First-principles data

[GGA-PBE] karelianite (O3V2): mean atomic volume = 9.8 Å³/atom [measured: volume 9.86 Å³/atom (diffraction)]
[GGA-PBE] HfTiMo2C4 (C2/m), (010) surface, 7.8 Å film: surface formation energy = 2.95 J/m2
[r²SCAN] cubic perovskite AlBiO3: lattice parameter a = 3.757 Å, ρ = 8.891 g/cm^3, average distance from each atom to its closest neighbor = 2.034 Å, mean Bi–neighbor distance (12 nearest neighbors) = 2.657 Å [measured: AlBiO3 (perovskite, R3c): density 8.201 g/cm³ (from unit-cell volume)]
[GGA-PBEsol] C5Nb2Ta3 (C2/m, #12): enthalpy of formation = -0.66 eV per atom
[rev-vdW-DF2] FTl-I (P4/nmm, #129), isolated sheet, 1-layer: ionization potential (IP) = 5.93 eV
[GGA-PBEsol] Al6NiPt2Ru3 (Cmmm, #65), (010) surface, d_slab = 19.2 Å (remark: doubtful): electronic density of states near the Fermi level (within about 0.2 eV) = 0.367 states/eV per atom
[GGA-PBE] Ge5C3 (P-43m): bulk elastic modulus = 124 GPa
[r²SCAN] GeSiTi2 (P2/m, #10), neutral vacant Si site (Va(Si)), 24 atoms per supercell, pure elements as reference (remark: doubtful: it includes the strain energy of another functional's geometry): energy of formation = 2.04 eV
[LDA] Li2Na2Nb3O12Ta (R3, #146): enthalpy of formation = -2.87 eV per atom
[PET-OMat-S (machine-learned potential)] Cd5SSe4 (Imm2, #44): enthalpy of formation = -0.63 eV per atom
[HSE06] Al2AsSb (P-4m2, #115) (remark: doubtful: it includes the strain energy of another functional's geometry): ΔH_mix relative to AlSb (F-43m) and AlAs (F-43m) = 39.91 meV per atom
[GGA-PBEsol] NaLiS3 (Cmc21): mean Li–neighbor distance (8 nearest neighbors) = 2.844 Å